Computed values

ordered Ge₀.₁Si₀.₉ (I4̄), Bi_Ge defect, 1 of 4 replaced by r2SCAN → cell parameter a 8.677 Å, cell parameter along the c axis 5.481 Å, mean dopant-site bond length (CN = 4) 2.651 Å, lattice volume change on a per-atom basis 1.419 %
Sn₃SiGe₂C₆ (Cm) by PBE → cell parameter a 5.898 Å, b-axis lattice constant 10.22 Å, cell parameter along the c axis 5.914 Å
TiTaN₂ (P3̄m1) by PBE → cell parameter a 2.935 Å, cell parameter along the c axis 5.594 Å, D_calc 10.22 g/cm³, avg. NN distance rNN 2.183 Å, min. internuclear distance 2.168 Å
CoCuGe₂ (Pmn2₁) by PBEsol → cell parameter a 3.476 Å, b-axis lattice constant 5.337 Å, cell parameter along the c axis 5.808 Å, D_calc 8.252 g/cm³, avg. NN distance rNN 2.344 Å, min. internuclear distance 2.325 Å
YLuO₃ (P3m1) by PBE → cell parameter a 3.617 Å, cell parameter along the c axis 5.834 Å
ordered In₀.₅Al₀.₅P (P3m1), Zn_Al defect, doped with 25% zinc by PBEsol → cell parameter a 3.971 Å, cell parameter along the c axis 6.596 Å, mean dopant-site bond length (CN = 4) 2.372 Å, lattice volume change on a per-atom basis -0.909 %
ordered Sn₀.₂₅Ge₀.₃₇₅Si₀.₃₇₅ (P3m1), Ga_Si defect (site 3 of 3), 1 of 12 replaced by LDA → cell parameter a 4.050 Å, cell parameter along the c axis 13.41 Å, mean dopant-site bond length (CN = 4) 2.438 Å, lattice volume change on a per-atom basis 0.052 %
ordered In₀.₅Ga₀.₅S₀.₅Se₀.₅ (R3m) by PBE+D3(BJ) → cell parameter a 3.802 Å, cell parameter along the c axis 24.18 Å, D_calc 4.863 g/cm³, avg. NN distance rNN 2.510 Å, average interlayer distance d 8.061 Å
ordered In₀.₅Al₀.₅Sb (P4̄m2), Pb_Al defect, +1% equibiaxial strain parallel to (001), Pb doping level 12.5% by PBEsol → cell parameter a 4.526 Å, cell parameter along the c axis 6.385 Å, mean dopant-site bond length (CN = 4) 2.936 Å, lattice volume change on a per-atom basis 1.932 %
Nb₂CP (P6₃/mmc), Mo_Nb defect, 1 of 16 replaced by r2SCAN → cell parameter a 3.300 Å, cell parameter along the c axis 11.52 Å, mean dopant-site bond length (CN = 3) 2.193 Å, lattice volume change on a per-atom basis -0.472 %
NbMoB4 (Pmmm) by PBEsol → cell parameter a 3.055 Å, b-axis lattice constant 3.294 Å, cell parameter along the c axis 5.287 Å
OsPAs (Pmn2₁), Ge_As defect, 1 of 8 replaced by PBE → cell parameter a 2.991 Å, b-axis lattice constant 5.324 Å, cell parameter along the c axis 6.100 Å, mean dopant-site bond length (CN = 4) 2.517 Å, lattice volume change on a per-atom basis 0.298 %
rock-salt potassium fluoride by r2SCAN → cell parameter a 5.316 Å, D_calc 2.568 g/cm³, avg. NN distance rNN 2.658 Å, mean bond length at the K site for 6-fold coordination 2.658 Å; vs experiment: a = 5.34 Å (298 K), density 2.48 g/cm³ (NaCl type, 293 K)
ordered Sc₀.₇₅In₀.₂₅N (Pmmm), C_N defect (site 3 of 5), 1 of 16 replaced by r2SCAN → cell parameter a 3.217 Å, b-axis lattice constant 4.584 Å, cell parameter along the c axis 12.88 Å, mean dopant-site bond length (CN = 6) 2.312 Å, lattice volume change on a per-atom basis 0.723 %
K3ClI2 (P-3m1), S substituting for I, 1 in 8 by r2SCAN → cell parameter a 4.753 Å, cell parameter along the c axis 11.92 Å, mean dopant-site bond length (CN = 6) 3.359 Å, lattice volume change on a per-atom basis -2.092 %
Sn₃ZnO₄ (I4mm), Sb_Sn defect (site 1 of 2), doped with 8.33% antimony by PBE+D3(BJ) → cell parameter a 5.405 Å, mean dopant-site bond length (CN = 4) 2.117 Å